* Y₄GaN₅ (yttrium gallium nitride) (R3m): PET-MAD-S 1.6 (machine-learned potential) (remark: without LO-TO splitting) highest zone-center phonon frequency 684 cm-1
* FePd intermetallic (Pm3̄m): MEAM (force field) (remark: not the ground state; without LO-TO splitting) highest zone-center phonon frequency 244 cm-1
* FeB₂ (iron boride) (Pnma), biaxial ε_∥ = +2%, (010) plane: PET-OMat-S+D3(BJ) (machine-learned potential) (remark: without LO-TO splitting) highest zone-center phonon frequency 952 cm-1
* AlB2 (P6/mmm), -4.5% biaxial strain in the (0001) plane, other dimensions held: MACE-MPA-0 (machine-learned potential) (remark: without LO-TO splitting) highest zone-center phonon frequency 892 cm-1; vs experiment: unstrained AlB2 (hexagonal AlB2-type, P6/mmm): highest zone-centre phonon = 980 cm⁻¹ (Raman scattering)
* MgZnO₂ (magnesium zinc oxide) (P3m1), [11̄00] axis strained uniaxially by -0.5%: PBE (remark: without LO-TO splitting) highest zone-center phonon frequency 517 cm-1
* cubic perovskite BaMoO₃, external pressure of 2 GPa: r²SCAN (remark: without LO-TO splitting) highest zone-center phonon frequency 552 cm-1
* tetragonal scheelite NaO₄I, (001) in-plane biaxial strain of +3%, no out-of-plane cell relaxation: PBE (remark: without LO-TO splitting) highest zone-center phonon frequency 793 cm-1; vs experiment: unstrained NaO4I (I41/a): highest zone-centre phonon = 847.3 cm⁻¹ (powder, 293 K, Raman)
* SnGeTe₂ (R3̄m), (0001) in-plane biaxial strain of +3.6%, no out-of-plane cell relaxation: MACE-MPA-0 (machine-learned potential) (remark: without LO-TO splitting) highest zone-center phonon frequency 132 cm-1
* NaTl-type LiIn: WC (remark: without LO-TO splitting) highest zone-center phonon frequency 290 cm-1
* Mg₃S₂Se (P3̄m1), (112̄0) in-plane biaxial strain of +2%, no out-of-plane cell relaxation: LDA (remark: without LO-TO splitting) highest zone-center phonon frequency 358 cm-1
* cubic BN, external pressure of 4.5 GPa: r²SCAN (remark: without LO-TO splitting) highest zone-center phonon frequency 1058 cm-1; vs experiment: BN (zinc blende (cubic), F-43m) at ambient pressure: highest zone-centre phonon = 1056 cm⁻¹ (Raman scattering)
* La₅Pb₃Br (lanthanum lead bromide) (P6₃/mcm): PET-OMat-S (machine-learned potential) (remark: without LO-TO splitting) highest zone-center phonon frequency 154 cm-1
* Cs3LiGe4 (Pnma): PET-OMat-S+D3(BJ) (machine-learned potential) (remark: without LO-TO splitting) highest zone-center phonon frequency 435 cm-1
* AlB2-type HfB2 (P6/mmm), +0.8% uniaxial strain along [0001]: PBEsol (remark: without LO-TO splitting) highest zone-center phonon frequency 831 cm-1
* C15 SrPd₂: PBEsol (remark: without LO-TO splitting) highest zone-center phonon frequency 221 cm-1
* GaAlAs₂ (gallium aluminum arsenide) (P3m1): PBEsol (remark: without LO-TO splitting) highest zone-center phonon frequency 377 cm-1
* Al₄P₃N (P4̄3m): PBE (remark: without LO-TO splitting) highest zone-center phonon frequency 496 cm-1
* GeSi₂ (P3̄m1), biaxial ε_∥ = +3.6%, (0001) plane: Tersoff (force field) (remark: without LO-TO splitting) highest zone-center phonon frequency 500 cm-1
* Cd₂STe (P4̄m2): r²SCAN (remark: without LO-TO splitting) highest zone-center phonon frequency 231 cm-1
* La₂VAlO₆ (lanthanum vanadium aluminum oxide) (P4/mmm): SevenNet-0 (machine-learned potential) (remark: without LO-TO splitting) highest zone-center phonon frequency 662 cm-1
* CdTe (cadmium telluride), biaxial ε_∥ = -2.4%, (001) plane: PBE (remark: without LO-TO splitting) highest zone-center phonon frequency 138 cm-1; vs experiment: unstrained CdTe (F-43m): highest zone-centre phonon = 141 cm⁻¹ (Raman scattering)
* CdSnSeTe (Pmm2): LDA (remark: without LO-TO splitting) highest zone-center phonon frequency 138 cm-1
* Th₂SbN₂ (I4/mmm), biaxial ε_∥ = -2%, (001) plane: PBEsol (remark: without LO-TO splitting) highest zone-center phonon frequency 583 cm-1
* YSc (P-6m2), +1.2% biaxial strain in the (0001) plane: PBEsol (remark: without LO-TO splitting) highest zone-center phonon frequency 198 cm-1